Calculated properties

At the DFT (PBE) level, tetrataenite (NiFe) shows a mean atomic volume of 11.4 A^3/atom. In experiments on NiFe (P4/mmm), the volume is 11.49 Å³/atom (diffraction).
According to r2SCAN meta-GGA, In3ScY2N6 (C2) (uniaxially strained by +0.8% along [001]) has a mean atomic volume of 13.2 A^3/atom.
At the PBE+D3(BJ) level, W2MoS3Se3 (Cm) (-1.5% biaxial strain in the (001) plane) shows a mean atomic volume of 18.2 A^3/atom.
According to r2SCAN meta-GGA, Pb3CdCs4Br12 (Im-3m) has a mean atomic volume of 39.9 A^3/atom.